Simulation summary

NbAgCo3Ni (R3m), +1.5% biaxial strain in the (0001) plane by r²SCAN (remark: without LO-TO splitting) => ω$_{max}$(Γ) 357 cm^-1
hexagonal MgZr$_{4}$InC$_{2}$ (P-6m2) by PET-MAD-S 1.6 (machine-learned potential) (remark: without LO-TO splitting) => ω$_{max}$(Γ) 536 cm^-1
tetragonal Fr$_{2}$AgSbBr$_{2}$Cl$_{4}$ (I4/mmm) by r²SCAN+D4 (remark: without LO-TO splitting) => ω$_{max}$(Γ) 247 cm^-1
tetragonal MgAu$_{2}$O$_{4}$ (I4$_{1}$/a) by MACE-MPA-0 (machine-learned potential) (remark: without LO-TO splitting) => ω$_{max}$(Γ) 583 cm^-1
9R-BaRuO$_{3}$ (R-3m), -3.6% axial strain in the [11-20] direction by r²SCAN (remark: without LO-TO splitting) => ω$_{max}$(Γ) 672 cm^-1; vs measured: unstrained BaRuO3 (9-layer polytype, R-3m): highest zone-centre phonon = 625 cm⁻¹ (single crystal, 300 K, Raman scattering)
tetragonal AgCd$_{2}$GaTe$_{4}$ (I-42m), under biaxial strain of +1% in the (001) plane by HSE06 (remark: without LO-TO splitting) => ω$_{max}$(Γ) 197 cm^-1
trigonal Pt$_{3}$Au$_{2}$Cu (P-3m1) by HSE06 (remark: without LO-TO splitting) => ω$_{max}$(Γ) 231 cm^-1
TiNbMoIr (F-43m) by HSE06 (remark: without LO-TO splitting) => ω$_{max}$(Γ) 257 cm^-1
orthorhombic TaPt (Pmma) by PET-OMat-S (machine-learned potential) (remark: without LO-TO splitting) => ω$_{max}$(Γ) 161 cm^-1
tetragonal SrLaCo$_{2}$N$_{2}$ (P-4m2), using the SrLaRh$_{2}$N$_{2}$ cell parameters by PET-OMat-S (machine-learned potential) (remark: without LO-TO splitting) => ω$_{max}$(Γ) 478 cm^-1
rhombohedral CsICl$_{6}$ (R-3m) by r²SCAN (remark: without LO-TO splitting) => ω$_{max}$(Γ) 284 cm^-1
monoclinic NiP2 (C2/c), -1.5% biaxial strain in the (010) plane by GGA-PBEsol (remark: without LO-TO splitting) => ω$_{max}$(Γ) 474 cm^-1
Ga5Al2P3Sb4 (R3m), +1.5% biaxial strain in the (0001) plane by r²SCAN (remark: without LO-TO splitting) => ω$_{max}$(Γ) 435 cm^-1
orthorhombic Sc$_{4}$Zn$_{3}$AgSn$_{4}$ (Imm2) by r²SCAN (remark: without LO-TO splitting) => ω$_{max}$(Γ) 227 cm^-1
tetragonal MgCdGe$_{2}$As$_{4}$ (I-4), under uniaxial strain of +2% in the [100] direction, other dimensions fixed by PET-OMat-S (machine-learned potential) (remark: without LO-TO splitting) => ω$_{max}$(Γ) 270 cm^-1
orthorhombic In$_{2}$Ga$_{2}$AsSb$_{3}$ (Pmm2) by GGA-PBEsol (remark: without LO-TO splitting) => ω$_{max}$(Γ) 221 cm^-1